Calculated properties

LaYCo4P4 (C2/m) (-2% biaxial strain in the (001) plane) was studied in PBE, where its cell volume per atom equals 14.3 Å³/atom. Within PBEsol, ordered W0.5Mo0.5Co3 (P-6m2) is found to have a total magnetic moment per atom of 0.19 μ_B/atom. Within rev-vdW-DF2, hydrogen (I4/mmm) is found to have a computed band gap E_g of 8.76 eV. As measured, H2 (solid, P63/mmc) has an optical gap of 11.1 eV (solid hydrogen, absorption edge, approximate). ordered ZnSe0.4Te0.6 (I-4m2) was studied in LDA, where its hole conductivity effective mass (directional harmonic mean) equals 0.186 m_e. TaMo2ReS8 (P2/m) was studied in rev-vdW-DF2, where its cell volume per atom equals 17.8 Å³/atom. Ag2In4Sn (I4mm) (+2.4% biaxial strain in the (100) plane) was studied in SevenNet-0 (machine-learned potential), where its cell volume per atom equals 24.7 Å³/atom. Within rSCAN, Ga8Te3Se3S2 (Pm) is found to have a hole conductivity effective mass (directional harmonic mean) of 0.329 m_e. Within LDA, L12 NbZn3 (Pm-3m) is found to have a cell volume per atom of 13.9 Å³/atom. Experiment gives NbZn3 (Pm-3m) a volume of 15.22 Å³/atom (diffraction).